Computed values

[DFT-LDA] AgCuS(100) surface (Cmcm), t_film = 7.8 Å: calculated band gap = 1.44 eV; vs experimental value: bulk AgCuS (room-temperature orthorhombic (beta), Cmc21): band gap 0.9 eV (optical diffuse reflectance)
[HSE06@PBE] In₂AlP₂As (P3m1): calculated band gap = 1.50 eV
[GGA-PBE] Li2PdGa (F-43m): calculated band gap = 0.00 eV
[AM05] In2GaAlN4 (Cm): calculated band gap = 0.79 eV